Calculated properties

Calculations on B2 NiTi with CHGNet 0.3.0 (machine-learned potential) yield a V/N of 14 A^3/atom. Experimentally, NiTi (P21/m) has a volume of 13.73 Å³/atom (diffraction).
With PET-OMat-S (machine-learned potential), we obtain for La₂NAs (space group No. 156) a V/N of 29 A^3/atom.
Calculations on TiGaAl (space group No. 109) (+3% uniaxial strain parallel to [001]) with PET-OMAD-S (machine-learned potential) yield a V/N of 16 A^3/atom.
Calculations on PbSnSSe (space group No. 25) with PBEsol yield a V/N of 27 A^3/atom.
With MACE-MPA-0 (machine-learned potential), we obtain for La₂CoSiO₆ (space group No. 123) a V/N of 11 A^3/atom.
With PBE, we obtain for alpha-germanium a V/N of 24 A^3/atom. When it is measured, the volume is 22.63 Å³/atom (298 K, diffraction).
With PBEsol, we obtain for LaPt₅ (space group No. 191) a V/N of 18 A^3/atom. When it is measured, the volume is 18.42 Å³/atom (diffraction).
Calculations on zinc-blende SiGe with r2SCAN yield a V/N of 21 A^3/atom.
With r2SCAN, we obtain for CaZrMn₂Co₂ (space group No. 44) (remark: doubtful: it relaxed to a cell whose proportions differ from the given one's by over 8%) a V/N of 16 A^3/atom.
With MACE-MPA-0 (machine-learned potential), we obtain for NbZrO₄ (space group No. 123) (+3.6% uniaxial strain parallel to [110]) a V/N of 11 A^3/atom.
With PBEsol, we obtain for Pb₄GeSn₃ (space group No. 3) (+2% uniaxial strain parallel to [001]) a V/N of 36 A^3/atom.
Calculations on K₄PtPd (space group No. 166) with r2SCAN yield a V/N of 37 A^3/atom.